First-principles data

With r²SCAN, we obtain for Ti2ZrMoSi4 (No. 25) an average volume per atom of 15.7 Å³ per atom.
Calculations on α′-CoFe with EAM (force field) yield an average volume per atom of 11.4 Å³ per atom. In the lab, it shows a volume of 11.66 Å³/atom (diffraction).
Calculations on Al2PSb (No. 115) (+2.4% uniaxial strain along [100]) with rev-vdW-DF2 yield an average volume per atom of 25.4 Å³ per atom.
With GGA-PBE, we obtain for Sn2GeSeTe2 (P-3m1) an average volume per atom of 29.0 Å³ per atom.
With DFT-LDA, we obtain for NaCuSe (P4/nmm) an average volume per atom of 17.6 Å³ per atom. In experiments on it, the volume is 19.11 Å³/atom (diffraction).
With PET-MAD-S 1.6 (machine-learned potential), we obtain for MoGeSi (No. 65) (+2.4% uniaxial strain along [001]) an average volume per atom of 14.4 Å³ per atom.
With MACE-MPA-0 (machine-learned potential), we obtain for InGaZnO4 (No. 160) an average volume per atom of 12.2 Å³ per atom.
With DFT-LDA, we obtain for RuPtCu2Al8 (No. 21) (-1.5% biaxial strain in the (001) plane) an average volume per atom of 14.6 Å³ per atom.